With PET-MAD-S 1.6 (machine-learned potential), we obtain for ZrAg3 [P6_3/mmc] a mean atomic volume of 18.7 Å³ per atom. With HSE, we obtain for Hg2Ag3 [C2/m] a mean atomic volume of 19.3 Å³ per atom. Calculations on In2Ga2PAs3 [P3m1] (+2.4% uniaxial strain along [0001]) with vdW-DF2 yield a mean atomic volume of 29.2 Å³ per atom. With PET-OMAD-S (machine-learned potential), we obtain for Mg4Bi2AsPO12 [Amm2] a mean atomic volume of 12.8 Å³ per atom. With LDA, we obtain for AgSiP [R3m] a mean atomic volume of 19.6 Å³ per atom. With vdW-DF3-opt1, we obtain for Zr4CN3 [R-3m] (under 3 GPa) a mean atomic volume of 12.0 Å³ per atom. With LDA, we obtain for Mg2AgSb [Fm-3m] a mean atomic volume of 20.2 Å³ per atom. Experiment gives unstrained Rb2ZrCl6 (Fm-3m) a volume of 29.29 Å³/atom (diffraction). Calculations on Rb2ZrCl6 [R-3] (+3.6% biaxial strain in the (11-20) plane) with HSE06+D3(BJ) yield a mean atomic volume of 29.4 Å³ per atom.